Co₃IrSi₂P₂ (101̄) in P2₁, monoclinic (without spin polarization) was studied in r2SCAN, where its specific surface energy equals 1.90 J m⁻².
bismuth scandate (BiScO₃) in Pnma, orthorhombic was studied in r2SCAN, where its D_calc equals 7.28 g/cm3 and its crystal binding energy relative to isolated atoms equals 5.45 eV per atom.
Within r2SCAN, LiCdBeGaO₄ in Pc, monoclinic is found to have a net magnetic moment μ of 0.00 μB per atom.
Within r2SCAN, Ba₃Ca₄Ge₁₃ in P2₁/m, monoclinic is found to have a calculated Eg of 0.00 eV.
bismuth pyrostannate (Bi₂Sn₂O₇) in P4₁2₁2, tetragonal was studied in r2SCAN, where its D_calc equals 8.37 g/cm3, its energy relative to the most stable decomposition products equals 14 meV atom⁻¹ and its crystal binding energy relative to isolated atoms equals 4.44 eV per atom.
BaPaW₂N₆ in P4/mmm, tetragonal was studied in r2SCAN, where its E_form equals -1.14 eV per atom.
As measured, BeSiN2 (wurtzite, P63mc) has a density of 3.24 g/cm³ (X-ray density). Within r2SCAN, beryllium silicon nitride (BeSiN₂) in I4̄2d, tetragonal is found to have a D_calc of 3.13 g/cm3 and a crystal binding energy relative to isolated atoms of 5.88 eV per atom.
Hydrogen in an interstitial position in AlNbO₃ in P6̄m2, hexagonal was studied in the study of a defect in DD-RSH-CAM (with r2SCAN's lattice and size correction), where its EC − ED (DD-RSH-CAM) equals 1.11 eV, its DD-RSH-CAM acceptor transition level of the defect relative to the valence band maximum equals 0.96 eV, its depth of the deepest CTL from the closest band edge (DD-RSH-CAM functional) equals 0.96 eV and its E_f(H_i⁺) at the VBM (DD-RSH-CAM, relative to H₂ gas) equals 1.39 eV.
Within r2SCAN, TiV₂O₇ in Pa3̄, cubic (metal: Li, role: cathode) is found to have an average discharge voltage to a 1.5 V cutoff vs. Li metal of 2.60 V, a specific capacity for lithium down to 1.5 V of 410 mAh/g and a relative volume change upon reaction with lithium down to 1.5 V of -25 %.
CsLa₈Au₂Ge₂As₅Te₂ in R3̄m, rhombohedral was studied in r2SCAN+rVV10, where its E_form equals -1.54 eV per atom.
Within r2SCAN, the (010) surface of Hf3SnO8 in Pmmm (another cut) is found to have a specific surface energy of 1.35 J m⁻².
Measurements on KSbS2 (C2/c) find a band gap of 1.67 eV (polycrystal, 300 K, database entry flagged as not calculated). Within r2SCAN, KSbS2 in P1 is found to have a calculated Eg of 2.33 eV.
Within the study of a defect (r2SCAN, against HSE06's band edges), a fluorine atom occupying an oxygen lattice site in yttrium dioxymonocyanamide (Y₂O₂(CN₂)) in P3̄m1, trigonal is found to have a ΔEf of the defect at midgap under optimal growth conditions for its formation of -0.15 eV.
Within r2SCAN, Nb3IrB4 in Pmmm (element: Ir) is found to have an E_surf for the lowest-energy termination of the most easily formed face of 2.82 J m⁻², a work function Φ for the most stable facet and termination of 4.56 eV and an exposed Ir fraction on the most stable surface (top view) of 38 %.
Ta2AlB6 in P6/mmm was studied in PBEsol, where its E_form equals -0.50 eV per atom.
In experiments on Ti2TlC (P63/mmc), the density is 8.63 g/cm³ (theoretical density from lattice parameters). Ti₂TlC in P6₃/mmc, hexagonal was studied in r2SCAN, where its D_calc equals 8.49 g/cm3, its energy relative to the most stable decomposition products equals -42 meV atom⁻¹, its crystal binding energy relative to isolated atoms equals 5.44 eV per atom and its DOS(EF) equals 0.28 per eV per atom.
K₂CdZnP₂ (110) in Pmmn, orthorhombic was studied in r2SCAN, where its specific surface energy equals 0.53 J m⁻².
TaNbC in P2₁/m, monoclinic was studied in r2SCAN, where its E_form equals -0.64 eV per atom.
Within r2SCAN, Y5Ge3C in P63/mcm is found to have a net magnetic moment μ of 0.00 μB per atom.
AuScW₂N₄ in R3̄m, rhombohedral was studied in r2SCAN, where its volume equals 11.3 Å³ per atom.
A neutral indium vacancy defect in Ba₅In₃HfTa₃O₁₈ in P1, triclinic was studied in r2SCAN, where its vacancy-induced Δμ_tot equals 1 μ_B.
As measured, K2Se (Fm-3m) has a formation enthalpy of -372.6 kJ/mol, or -1.287 eV/atom. antifluorite potassium selenide was studied in r2SCAN, where its E_form equals -1.30 eV per atom.
Within r2SCAN, Ba9Pd6N2 in R-3 is found to have a volume of 30.6 Å³ per atom.
Mn₂Ni₃Ga in C2/m, monoclinic was studied in r2SCAN, where its net magnetic moment μ equals 1.58 μB per atom.